Computed values

Formula & Space group & experimental value & Functional & E_f [eV per atom] \\
\hline
orthorhombic Sr2Ca3Ge3 & Fmmm & - & DFT-r2SCAN & -0.70 \\
tetragonal SrCd4 & I4/mmm & - & DFT-PBEsol & -0.25 \\
orthorhombic KPtSi & Pnma & - & r²SCAN+rVV10 & -0.42 \\
tetragonal CaAg2SnPo4 & I-42m & - & r²SCAN+rVV10 & -0.28 \\
monoclinic In2Te3 (diindium tritelluride) & Cc & In2Te3 (F-43m): formation enthalpy = -45.8 kcal/mol (298 K) & r²SCAN+rVV10 & -0.42 \\
monoclinic Th3B2C3 & P2/m & - & r²SCAN+rVV10 & -0.55 \\
Au2Cd & Immm & - & DFT-PBEsol & -0.15 \\
tetragonal Li2Sn3 & P4/mmm & - & DFT-r2SCAN & -0.24 \\
InGaTeO6 & P312 & - & DFT-HSE06 & -1.29 \\
rhombohedral Li3B2 & R-3m & - & r²SCAN+rVV10 & -0.13 \\
alpha-Si3N4 & P31c & formation enthalpy = -828.7 kJ/mol (powder, 298.15 K, fluorine combustion calorimetry) & DFT-r2SCAN & -1.28 \\
hexagonal SrCaPb & P63/mmc & - & DFT-r2SCAN & -0.70 \\